First-principles data

Calculations on Ba2CdB2O6 (C2/m) (under uniaxial strain of +1% in the [010] direction) with DFT-PBEsol (remark: without LO-TO splitting) yield a maximum zone-center phonon frequency (no LO-TO splitting) of 1217 cm^-1.
With r2SCAN+rVV10, we obtain for In5AlAs3Sb3 (P3m1) a mean atomic volume of 30 Å³/atom.
With AM05, we obtain for Ca2CdSe3 (Immm) (remark: doubtful: it includes the strain energy of another functional's geometry) a formation energy of -1.2 eV per atom.
Calculations on Cs2SrCdBi2 (P-4m2) with DFT-r2SCAN yield an orientationally averaged effective hole mass (harmonic average) of 0.604 m₀.
Calculations on B2 ZnMn (Pm-3m) with SCAN+rVV10 yield a mean atomic volume of 14 Å³/atom. In the lab, it shows a volume of 14.47 Å³/atom (diffraction).
With DFT-HSE06, we obtain for Li2GaBS4 (I-4) a calculated band-gap energy of 4.0 eV.
Calculations on zirconium monogermanide (ZrGe) (Cmcm) with DFT (LDA) (remark: without LO-TO splitting) yield a maximum zone-center phonon frequency (no LO-TO splitting) of 257 cm^-1.
With DD-PBE0, we obtain for Mg3Hf2TiIr3Al3 (Imm2) (under biaxial strain of -0.75% in the (001) plane) a calculated smallest valence-to-conduction band gap at the same k-point of 1.553 eV.
With DFT-PBEsol, we obtain for In3Al3P2As4 (P3m1) an orientationally averaged effective hole mass (harmonic average) of 0.144 m₀, a G_VRH of 33.37 GPa, a polycrystalline Young's modulus (Hill) of 85.83 GPa, an elastic stiffness constant C11 of 116.9 GPa and an elastic stiffness constant C12 of 43.83 GPa.
Calculations on LaYRu2Si2 (P4mm) with optB86b-vdW yield an average DOS within approximately ±0.2 eV of the Fermi level of 0.747 states/eV per atom.
With rSCAN, we obtain for ZrOsIrAl (F-43m) a calculated smallest valence-to-conduction band gap at the same k-point of 0.568 eV.
With MACE-MPA-0+D3(BJ) (machine-learned potential), we obtain for AgAlSnTe3S (P1) a G_VRH of 12.68 GPa, a polycrystalline Young's modulus (Hill) of 33.42 GPa, a highest zone-center phonon frequency of the computed cell of 374.7 cm^-1, an energy relative to the composition-weighted average of AgAlSnTe4 and AgAlSnS4 in their I-4 forms of 19.44 meV per atom, an isotropic Poisson ratio (VRH) of 0.317 and a speed of sound (longitudinal, polycrystalline) of 2.996 km/s.
With DFT-r2SCAN, we obtain for PbSbNO2 (Ima2) (remark: without LO-TO splitting) a maximum zone-center phonon frequency (no LO-TO splitting) of 833 cm^-1.
Calculations on Sn3Si4 (R-3m) with PET-MAD-S 1.6 (machine-learned potential) yield a formation energy of 0.2 eV per atom.
Calculations on Sc2InN3 (P-3m1) (+1% strain along the [0001] axis, no transverse cell relaxation) with PET-OMat-S (machine-learned potential) yield an E(ε) − E(0) of 1.279 meV per atom and an applied uniaxial stress (σ > 0 for tension) of 3.434 GPa.
Calculations on Sr2Sc3InO8 (Cm) with HSE06+BSE yield an exciton binding energy (lowest direct state) of 0.558 eV and a refractive index n at 589 nm with electron-hole interaction of 2.120.
Calculations on In2Ga2P3Sb (Cmm2) with DFT-PBEsol yield an incompressibility of 65 GPa.
Calculations on BaZnOTe (P3m1) with DFT-r2SCAN (remark: without LO-TO splitting) yield a maximum zone-center phonon frequency (no LO-TO splitting) of 517 cm^-1.
Calculations on HfZr5N6 (P4/mmm) with DFT-HSE06 yield a mean atomic volume of 12 Å³/atom.
With DFT-HSE06, we obtain for Ca2Mg4SSe5 (P-1) a calculated band-gap energy of 3.5 eV.
With MS2, we obtain for TaTiNb4Si4 (P4/m) an average DOS within approximately ±0.4 eV of the Fermi level of 0.482 states/eV per atom and an energy relative to the composition-weighted average of TiNb2Si2 and TaNb2Si2 in their P4/mbm forms of -1.853 meV per atom.
Calculations on Ge2Si3 (P6_3/mmc) with DFT-PBEsol yield a formation energy of 0.3 eV per atom.
Calculations on Fr2NaAlF6 (Fm-3m) with DFT-PBEsol (remark: without LO-TO splitting) yield a maximum zone-center phonon frequency (no LO-TO splitting) of 518 cm^-1.
Calculations on Na4BaSb2 (R-3m) with DFT-r2SCAN yield a mean atomic volume of 32 Å³/atom.
With DFT-HSE06, we obtain for Hf2ZrTiO8 (Cmm2) a calculated band-gap energy of 4.2 eV.
Calculations on Cd4SeS3 (Amm2) with GAM yield a highest zone-center phonon frequency of the computed cell of 271.9 cm^-1 and an energy relative to the composition-weighted average of CdS and CdSe in their P42/mnm forms of 7.436 meV per atom.
With DFT-PBEsol, we obtain for In3AlAs2Bi2 (Fmm2) (at the lattice parameters of In3AlAs2Sb2) a calculated band-gap energy of 0.0 eV.
Calculations on LiBeAs (P63mc) with PBEsol on HSE06 bands + spin-orbit coupling yield a spherically averaged electron mobility μn (300 K) of 95.85 cm² V⁻¹ s⁻¹, an electron mobility (⊥ c, 300 K) of 123.7 cm² V⁻¹ s⁻¹, an electron mobility along the c axis at 300 K of 40.11 cm² V⁻¹ s⁻¹, a one-third of the trace of the hole mobility tensor at 300 K of 493.4 cm² V⁻¹ s⁻¹, a hole mobility in the ab plane at 300 K of 266.9 cm² V⁻¹ s⁻¹ and a mobility of holes in the c direction at 300 K of 946.5 cm² V⁻¹ s⁻¹.
Calculations on LuAlCl6 (C2) with HSE06+D3 yield a mean atomic volume of 27 Å³/atom.
With MACE-MPA-0 (machine-learned potential), we obtain for BaSr2Tl3Sn3H3 (R3) an elastic stiffness constant C44 of 20.85 GPa, an isotropic Poisson ratio (VRH) of 0.250, a speed of sound (longitudinal, polycrystalline) of 2.723 km/s, a transverse acoustic velocity vT in polycrystalline form of 1.571 km/s and an elastic-constant Debye temperature TD of 175.3 K.
Calculations on HfRhPdCu (Pmmm) with PET-OMat-S (machine-learned potential) yield a formation energy of -0.7 eV per atom.
Calculations on InGaP2 (Cm) with r2SCAN+D4 yield a mean atomic volume of 23 Å³/atom.